Simulation summary

At the r²SCAN level, BeCd3Se2Te2 [Fmm2] shows a calculated VBM–CBM gap of 1.33 eV.
According to LDA, HfZrZnN [C2/m, no. 12] (remark: doubtful: it includes the strain energy of another functional's geometry) has an enthalpy of mixing ΔH_mix from the R-3m end members Hf2ZnN and Zr2ZnN of -12.71 meV per atom.
At the PET-OMAD-S (machine-learned potential) level, Cd4HgSe5 [I-4, no. 82] shows a formation energy of -0.49 eV/atom.
According to r²SCAN, Bi2O2Se [I4/mmm, no. 139] (at 10 GPa) (remark: without LO-TO splitting) has a highest-frequency Γ mode without LO–TO splitting of 485 1/cm.
According to HSE, Au2ZnSiS4 [Pmn2_1, no. 31] ((001)-plane biaxial strain: -3.6%) (remark: without LO-TO splitting) has a highest-frequency Γ mode without LO–TO splitting of 531 1/cm.
At the PET-OMAD-S (machine-learned potential) level, BeTi [Pm-3m, no. 221] shows a volume of 12.3 Å^3/atom.
At the HSE level, MnAgZnIn [P4mm] (-2.25% uniaxial strain along [110], other dimensions held) (remark: doubtful: it relaxed to a cell whose proportions differ from the given one's by over 8%) shows a magnetic moment of 0.98 μ_B/atom.
According to r²SCAN, Al2CO [R-3m, no. 166] (at 12 GPa) has a lowest zone-center optical phonon frequency (negative if imaginary) of 159.4 1/cm, a directionally averaged lattice thermal conductivity κL at 300 K of 27.96 W/(m·K), a lattice thermal conductivity κ⊥ (normal to c) at 300 K of 29.52 W/(m·K) and an average κL at 300 K (isotopically pure) of 28.00 W/(m·K).
According to HSE, Cd2MnI5Cl [Cm, no. 8] has a largest single-site spin moment (m_max) of 4.548 μB.
At the LDA+SOC level, rock-salt ZrC [Fm-3m, no. 225] ((110)-plane biaxial strain: +1.5%) shows an average DOS within approximately ±0.2 eV of the Fermi level of 0.155 states/eV per atom and an average electron speed at the Fermi level of 5.291 10⁵ m/s.
At the HSE12 level, MgAlIn2 [F222, no. 22] shows a calculated VBM–CBM gap of 0.00 eV.
According to GGA-PBEsol, LiLuPtSn [F-43m, no. 216] (remark: without LO-TO splitting) has a highest-frequency Γ mode without LO–TO splitting of 346 1/cm.
At the LDA level, BaTeI [Immm, no. 71] shows a CBM effective mass of 0.40 m₀.
At the LDA level, quaternary Heusler MnCoNiSn ((001)-plane biaxial strain: -0.5%) shows an average DOS within approximately ±0.2 eV of the Fermi level of 0.934 states/eV per atom, an average electron speed at the Fermi level of 3.076 10⁵ m/s, an electron spin polarization in an energy window around EF of -42.79 % and a largest single-site spin moment (m_max) of 3.287 μB.
At the r²SCAN level, Bi2TeS3 [P1, no. 1] shows a CBM effective mass of 0.40 m₀.
When V (Im-3m) is measured, the volume is 13.78 Å³/atom (diffraction). According to r²SCAN, V [Im-3m] has a volume of 13.3 Å^3/atom.
According to HSEsol, Ba4PBiO [I4mm, no. 107] has a calculated VBM–CBM gap of 1.03 eV.
At the GGA-PBEsol level, Ba2CuZnGa2 [P-6m2, no. 187] (remark: doubtful) shows a phonon resistivity ρph parallel to c at T = 300 K of 126.1 μΩ cm.
According to GGA-PBEsol, Hf2IrRh [Fm-3m] has a volume of 17.0 Å^3/atom.
According to r²SCAN, Ru2Ag [P-6m2] (remark: without LO-TO splitting) has a highest-frequency Γ mode without LO–TO splitting of 286 1/cm.
At the HSE level, Mo5W3 [P4/mmm, no. 123] shows a volume of 15.5 Å^3/atom.
According to r²SCAN, Al3GaP2As2 [Amm2, no. 38] (-0.8% [100] uniaxial strain) has a maximum first-shell bond length around phosphorus of 2.387 Å and a ⟨ε⊥⟩ of 0.189 %.
According to LDA, CaYAu2Ge2 [P-3m1, no. 164] has an average DOS within approximately ±0.2 eV of the Fermi level of 0.498 states/eV per atom.
At the SevenNet-0 (machine-learned potential) level, GeSi3C3Sn [Cm] (+1% biaxial strain in the (010) plane, other dimensions held) shows an E_strain of 2.766 meV per atom and a mean in-plane stress (negative in compression) of 3.170 GPa.